Computed values

Li₂Cr₃NbO₈ (P6₃mc, #186) by PBEsol+DMFT at 600 K -> share of the density of states projected onto magnetic ions at the poorer edge of that gap 37 %
NaY₂CuS₄ (R3m, #160) by HSE -> theoretical band gap 2.38 eV
MoMn₃B₄ (Pm, #6) by r²SCAN -> largest site-resolved magnetic moment 2.60 Bohr magnetons, saturation magnetization 1.17 T, absolute value of the spin polarization at EF 11 %, E(lowest non-FM order) − E(FM) 79 meV per magnetic atom
RbVF₃ (P6₃/mmc, #194) by r2SCAN+rVV10 -> mean atomic volume 14.9 Å³/atom [experimental value: RbVF3 (Pm-3m): volume = 14.63 Å³/atom (diffraction)]
orthorhombic rubidium ferrite by r2SCAN+U -> ρ 4.27 g/cc, formation energy ΔEcp relative to the most competing phases -86 meV per atom
Gd₄Pt₅ (P-62m, #189) by GGA-PBE -> enthalpy of formation -1.08 eV atom⁻¹
AgI (silver iodide) (P-3m1, #164) by r2SCAN+D4 -> enthalpy of formation -0.29 eV atom⁻¹ [experimental value: AgI (P63mc): formation enthalpy = -62 kJ/mol (at 298 K, from a thermochemical table)]
Cs₃SnF₅ (Cm, #8) by r2SCAN+rVV10 -> mean atomic volume 24.6 Å³/atom
KLi2Be3P3 (P63/mmc), compare: mixture by RPBE against the same mixture -> RPBE formation energy with respect to the mixture of competing phases 45 meV per atom
VFeB (P-62m), no spin by GGA-PBE -> theoretical band gap 0.00 eV
Na₄Co₃O₈ (P1, #1) by r²SCAN -> mean atomic volume 14.0 Å³/atom
NiPdGe₂ (Pmc2₁, #26) by r²SCAN -> mean atomic volume 14.7 Å³/atom
ordered MgGe₀.₅Si₀.₅O₃ (R3, #146) by r²SCAN -> magnetization M 0.00 μB per atom
ScCuGe (P6₃mc, #186) by r²SCAN -> bulk elastic modulus 112 GPa
ordered ZrSe₀.₅S₁.₅ (P-3m1, #164) by HSE -> theoretical lowest direct bandgap 1.56 eV
Cr(SO₄)F (C2/c, #15) by GGA-PBE -> mean atomic volume 12.2 Å³/atom
Sc₂CrBe₃ (P6₃/mmc, #194) by r²SCAN -> mean atomic volume 14.2 Å³/atom
ordered CuGa₀.₅Al₀.₅S₂ (I-4, #82) by r²SCAN -> ρ 3.96 g/cc, formation energy ΔEcp relative to the most competing phases 1 meV per atom, cohesive energy 4.10 eV atom⁻¹
CsAlGe3O8 (P-1) by r2SCAN+rVV10 -> enthalpy of formation -2.20 eV atom⁻¹
CaInBr3 (Cmcm) by G0W0 with the Bethe-Salpeter equation (from r2SCAN) -> energy of the lowest-lying direct excitonic state at the G₀W₀+BSE level 4.78 eV, theoretical excitonic binding energy entering the optical bandgap 0.44 eV
Fr₃Ra₂SbBr₄ (R-3m, #166) by r2SCAN+rVV10 -> magnetization M 0.00 μB per atom
UPt₂In₇ (I4/mmm, #139) by r²SCAN -> magnetization M 0.00 μB per atom
KMn₄AsS₃ (Amm2, #38) by r2SCANh -> theoretical band gap 2.30 eV
BaTaO₂N (barium tantalum oxynitride) (Pmc2₁, #26) by an optimally tuned hybrid (PBE-based, with a spin-orbit correction) -> min. direct gap minus Eg (optimally tuned hybrid DFT) 0.00 eV
Cs₂RaSrI₆ (P2₁/c, #14) by HSE -> theoretical lowest direct bandgap 4.97 eV
elpasolite CLLB by HSE -> theoretical band gap 5.32 eV
KCuTe (P63/mmc), gap: HSE06, wavelength: 589, thickness: 500 by r2SCAN with spin-orbit coupling, by independent particles and with the shift to HSE06's gap, at long wavelengths -> static refractive index (independent-particle approximation with spin-orbit coupling) 2.48, zero-frequency IPA birefringence including spin–orbit interaction 0.560
Cs2Hg3In (R-3m) by r²SCAN -> enthalpy of formation -0.22 eV atom⁻¹
WOsB4 (Pmma) by GGA-PBE -> mean atomic volume 9.3 Å³/atom
Co₂O₂(SO₄)·3H₂O (Cc, #9) by r2SCAN+rVV10 -> magnetization M 0.00 μB per atom
SrB₄O₇ (strontium tetraborate) (C2, #5) by r²SCAN -> bulk elastic modulus 171 GPa
Li₃TaO₄ (lithium orthotantalate) (Pmn2₁, #31) by HSE -> theoretical lowest direct bandgap 7.21 eV [experimental value: Li3TaO4 (alloy, Fm-3m): smallest direct gap = 4.95 eV (diffuse reflectance)]